Simulation summary

As measured, SmCrO3 (Pnma) has a = 5.501, b = 7.645, c = 5.368 Å (polycrystal, 295 K, powder X-ray diffraction, on the paper's own axes). At the vdW-DF2 level, perovskite SmCrO3 shows an a-axis lattice constant of 5.692 angstrom, a lattice parameter b of 7.817 angstrom and a lattice parameter c of 5.467 angstrom.

At the r²SCANh level, MnSiO3 clinopyroxene shows an a-axis lattice constant of 9.548 angstrom, a lattice parameter b of 9.232 angstrom, a lattice parameter c of 5.322 angstrom and a unit-cell angle β of 102.51 °.

As measured, Co2SiO4 (Pnma) has a = 10.284 Å (powder XRD with Si standard, on the paper's own axes). At the DFT-HSE06 level, olivine Co2SiO4 shows an a-axis lattice constant of 10.292 angstrom, a lattice parameter b of 6.012 angstrom and a lattice parameter c of 4.782 angstrom.

In experiments on KIn(TeO3)2 (Pnma), a = 13.304, b = 5.834, c = 8.251 Å (298 K, diffraction, on the paper's own axes). According to DFT-PBEsol, KIn(TeO3)2 (space group Pnma, no. 62) has an a-axis lattice constant of 13.198 angstrom, a lattice parameter b of 5.864 angstrom and a lattice parameter c of 8.204 angstrom.